We ran DFT-LDA on Y2CuPt [Fm-3m] and found that its volume is 19.7 Å³ per atom.

We ran DFT-LDA on GaBP2 [P-4m2] ((110)-plane biaxial strain: +2.4%) and found that its volume is 15.6 Å³ per atom.

When NbAs2 [C2/m] (+1.5% biaxial strain in the (100) plane) is calculated with N12, the volume is 17.6 Å³ per atom. Measurements on unstrained NbAs2 (C2/m) find a volume of 18.01 Å³/atom (295 K, diffraction).

When TaNbC [Fmmm] is calculated with GGA-PBEsol, the volume is 12.7 Å³ per atom.